Calculated properties

HfSSe (C2/m) / PET-OMat-S+D3(BJ) (machine-learned potential) / average volume per atom: 23 Å^3/atom
Cs$_{2}$F$_{5}$KOZr (I4mm) / HSE06 hybrid DFT / average volume per atom: 21 Å^3/atom
MgIrRuNiC (Pmmm) / OFR2 / average volume per atom: 12 Å^3/atom
Cd3Zn5S6Te2 (P3m1), +0.8% biaxial strain in the (0001) plane / HSE06 hybrid DFT / average volume per atom: 24 Å^3/atom
Mn$_{3}$Nb$_{2}$Ru$_{3}$ (Cmmm) / r2SCAN meta-GGA / average volume per atom: 15 Å^3/atom
Pt$_{2}$Sn$_{3}$ (P2$_{1}$/m) / r2SCAN meta-GGA / average volume per atom: 23 Å^3/atom [experiment: Pt2Sn3 (P63/mmc): volume = 21.08 Å³/atom (diffraction)]
AlGa$_{2}$GdNi$_{4}$ (R$\bar{3}$m) / DFT (PBEsol) / average volume per atom: 14 Å^3/atom
ordered Zr$_{2.5}$Ti$_{1.5}$CoAg$_{3}$ (I4mm), at 5 GPa / r2SCAN meta-GGA (remark: doubtful) / average volume per atom: 17 Å^3/atom
AuIn$_{2}$ (Pnma) / PET-MAD-S 1.6 (machine-learned potential) / average volume per atom: 23 Å^3/atom [experiment: AuIn2 (Fm-3m): volume = 22.91 Å³/atom (diffraction)]
Ba2YTaO6 (P4/mmm) / MACE-MPA-0 (machine-learned potential) / average volume per atom: 16 Å^3/atom
CGe$_{5}$Si$_{5}$Ta (P3m1) / MS0 / average volume per atom: 20 Å^3/atom
HfNi$_{3}$P$_{4}$PdTi$_{2}$ (Pm), (001) biaxial strain, ε = -1% / HSE06 hybrid DFT / average volume per atom: 14 Å^3/atom
IrB (P-6m2) / HSE06 hybrid DFT / average volume per atom: 11 Å^3/atom
Cu$_{3}$GeMg$_{2}$ (P6$_{3}$/mmc) / OFR2 / average volume per atom: 14 Å^3/atom
La6AgAuO12 (C2/m), -4.5% biaxial strain in the (001) plane / HSE06 hybrid DFT / average volume per atom: 15 Å^3/atom
K$_{2}$Se$_{5}$ (C2/m) / B1WC / average volume per atom: 28 Å^3/atom
C$_{7}$H$_{4}$Cl$_{2}$O (P2$_{1}$), at 4 GPa / r²SCAN+rVV10 / average volume per atom: 10 Å^3/atom [experiment: C7H4Cl2O (P21) at ambient pressure: volume = 12.56 Å³/atom (120 K, diffraction)]
Ag$_{2}$Au$_{3}$CuIn$_{4}$Sn$_{2}$ (C2) / r2SCAN meta-GGA / average volume per atom: 22 Å^3/atom
BaIn$_{3}$Mg (I$\bar{4}$m2), uniaxial strain ε = +1.5% along [100] / AM05 / average volume per atom: 29 Å^3/atom
alpha-Ta, (111) biaxial strain, ε = -0.5% / HSE06 hybrid DFT / average volume per atom: 18 Å^3/atom [experiment: unstrained Ta (Im-3m): volume = 18.01 Å³/atom (diffraction)]
Ag$_{2}$GeHgSe$_{2}$Te$_{2}$ (P1) / DFT (PBEsol) / average volume per atom: 28 Å^3/atom
Al$_{10}$AsIn$_{2}$P$_{7}$Sb$_{4}$ (Cm) / DFT (PBEsol) / average volume per atom: 24 Å^3/atom
AlMn$_{8}$Ti$_{3}$ (P3m1) / DFT (PBEsol) / average volume per atom: 12 Å^3/atom
F$_{8}$Sn$_{3}$ (P2$_{1}$/c) / r²SCAN+rVV10 / average volume per atom: 15 Å^3/atom
LaInGeN2O2 (P3m1) / MACE-MPA-0 (machine-learned potential) / average volume per atom: 17 Å^3/atom
AlCuHfNi (P$\bar{3}$m1) / r²SCAN+rVV10 / average volume per atom: 14 Å^3/atom
ClF$_{6}$K (R$\bar{3}$m) / BLYP+D3 / average volume per atom: 15 Å^3/atom
Se$_{4}$TaTe$_{2}$Ti$_{2}$ (P3m1), (0001) biaxial strain, ε = -2% / r²SCAN+D3(BJ) / average volume per atom: 24 Å^3/atom
NiPtZn$_{10}$ (Imm2) / DFT (PBEsol) / average volume per atom: 13 Å^3/atom
Ga6N3As2Sb (Cm) / r2SCAN meta-GGA / average volume per atom: 17 Å^3/atom
Ag$_{3}$Al$_{3}$ScZr$_{2}$ (Amm2) / HISS+SOC / average volume per atom: 19 Å^3/atom
MnPdN2 (I-42d) / r2SCAN meta-GGA / average volume per atom: 11 Å^3/atom